MgZnI3Br (P1) by r2SCAN+D3(BJ) → volume 38.4 Å³ per atom
CdSbO2F (P21/m) by rVV10 → volume 16.0 Å³ per atom
Sc$_2$YAlO$_6$ (R$\bar{3}$, #148) by PET-OMAD-S (machine-learned potential) → volume 11.7 Å³ per atom
ordered LaZnGe$_{0.5}$Sn$_{0.5}$ (P$\bar{6}$m2, #187) by MACE-MPA-0 (machine-learned potential) → volume 25.0 Å³ per atom
bixbyite In$_2$O$_3$ by SevenNet-l3i5 (machine-learned potential) → volume 13.7 Å³ per atom [expt.: volume = 12.94 Å³/atom (diffraction)]
Pb$_3$CdSn$_2$S$_6$ (Amm2, #38) by MACE-MPA-0 (machine-learned potential) → volume 25.8 Å³ per atom
Co2Fe3 (C2/m), -1.2% biaxial strain in the (001) plane by HSE06 → volume 12.0 Å³ per atom
ordered HgSe$_{0.5}$Te$_{0.5}$ (R3m, #160) by LDA → volume 31.0 Å³ per atom
ordered Hf$_{0.5}$Ti$_{0.5}$Ru (P4/mmm, #123) by PBEsol → volume 15.4 Å³ per atom
ScTaC$_2$ (R$\bar{3}$m, #166) by r²SCAN → volume 11.7 Å³ per atom
YScCTe (P6$_3$mc, #186) by HSE06 → volume 20.2 Å³ per atom
MoN$_2$ (P6$_3$/mmc, #194), +2.4% [1$\bar{1}$00] uniaxial strain by optB86b-vdW → volume 9.6 Å³ per atom
HfMoWC2 (R3m) by r²SCAN → volume 12.6 Å³ per atom
CaNi2P2 (I4/mmm) by LDA → volume 13.4 Å³ per atom
AgLiHgSiSe$_4$ (I$\bar{4}$, #82) by SevenNet-l3i5 (machine-learned potential) → volume 26.0 Å³ per atom
MoCl$_6$ (P$\bar{3}$1m, #162), under 0.5 GPa by rVV10 → volume 23.9 Å³ per atom